Hf4Ni3As8 [P-4m2] by DFT (PBE) → magnetic moment 0.00 μB per atom
zinc-blende InSb [F$\bar{4}$3m, No. 216] by DFT (PBE) → volume 36.1 Å³ per atom; vs measured: volume 34.12 Å³/atom (diffraction)
KTaO3 [Pm-3m] by DFT (PBEsol) → electron effective mass 0.40 electron masses; vs measured: electron mass 0.69 m_e (perovskite)
GaYN$_2$ [P3m1, No. 156] by DFT (PBEsol) → volume 14.6 Å³ per atom
NiTaSi [F$\bar{4}$3m, No. 216] by DFT-LDA → volume 14.4 Å³ per atom
Pb$_2$SnCdLi$_2$ [R3m, No. 160] by MACE-MPA-0 (machine-learned potential) → elastic constant C44 8.01 GPa, Poisson's ratio (Hill average) 0.387, longitudinal speed of sound in a polycrystal 2.286 km/s, transverse speed of sound in a polycrystal 0.983 km/s, elastic Debye temperature 113.0 K
Al$_2$YLaO$_6$ [I$\bar{4}$2m, No. 121], external pressure of 1.5 GPa by r2SCAN meta-GGA → volume 10.4 Å³ per atom
WTi3Te8 [Imm2], on the lattice of WMo3Te8 by rev-vdW-DF2 → mean distance to the nearest neighbour 2.744 Å, mean distance from the Ti site to its 6 nearest neighbours 2.760 Å
IrRu$_3$ [Pmm2, No. 25] by DFT-LDA → density of states within about 0.2 eV of the Fermi level 0.787 states/eV per atom, mean Fermi velocity 5.968 10⁵ m/s
BiNb2AsS4 [P-3m1] by DFT (PBE) → density 5.975 g/cm³, mean distance to the nearest neighbour 2.538 Å, lattice constant a 3.354 Å, lattice constant c 17.06 Å, mean distance from the Bi site to its 2 nearest neighbours 2.864 Å
Hf$_2$GeSiO$_8$ [Cmmm, No. 65] by DFT (PBE) → bulk modulus 223 GPa
SnGe$_2$Si$_3$N$_8$ [Pm, No. 6] by DFT (PBEsol) → electron effective mass 0.36 electron masses
cubic Na$_3$PSe$_4$ by HSE06@PBE → theoretical smallest direct gap 2.085 eV
CdPbSe$_2$ [P4mm, No. 99] by rev-vdW-DF2 → density 7.144 g/cm³, mean distance to the nearest neighbour 2.795 Å, lattice constant a 5.302 Å, lattice constant c 3.949 Å, mean distance from the Pb site to its 4 nearest neighbours 3.075 Å
NiFeB$_2$ [P2$_1$/m, No. 11] by DFT (PBEsol) → volume 7.7 Å³ per atom
fluorite-type ScH$_2$ [Fm$\bar{3}$m, No. 225] by DFT (PBEsol) → bulk modulus 103 GPa; vs measured: bulk modulus 114 GPa